First-principles data

Crystal, Symmetry, Case, experiment, Theory, Remark, Result
Zr3O2, R-3c, -, -, HSE06, -, density of states within about 0.2 eV of the Fermi level 0.133 states/eV per atom
CdZnSSe, P3m1, "neutral Se vacancy (site 1 of 4), 48-atom cell", "Cd0.5Zn0.5S0.5Se0.5 (wurtzite, P63mc): band gap = 2.43 eV (film, 300 K, optical transmission)", PBEsol0, -, calculated widest gap near the Fermi level 2.325 eV; calculated gap between filled and empty levels 2.325 eV
Fe6CoNi3, "P4mm, no. 99", "Pt(Ni) (site 3 of 3), 8.33% Pt", -, r2SCAN, -, density of states within about 0.4 eV of the Fermi level 0.708 states/eV per atom; spin polarisation near the Fermi level -64.99 %; net spin moment of the cell 82.35 μB; largest spin moment on one atom 2.984 μB
CsHgBrI2, "P21/m, no. 11", "(010) surface, 16.8 Å film", -, r2SCAN, -, mean distance to the nearest neighbour 2.874 Å; distance between the film's outermost nuclei 14.17 Å; shortest distance between two atoms 2.588 Å
Sr6GeN2, "C2/m, no. 12", "(010) surface, 10.5 Å film", -, r2SCAN, -, work function 2.55 eV
Sc2Te3, "R-3, no. 148", "(11-20) surface, 14.1 Å film", -, HSE06, -, calculated smallest direct gap 1.231 eV
fergusonite YNbO4, "C2/c, no. 15", "H(O) (4-fold site), 1 in 16", -, PBEsol, -, substitution energy 5.31 eV
AuAg, "Imma, no. 74", "(001) surface, 10.1 Å film", -, MS-B86bl, doubtful, work function 4.48 eV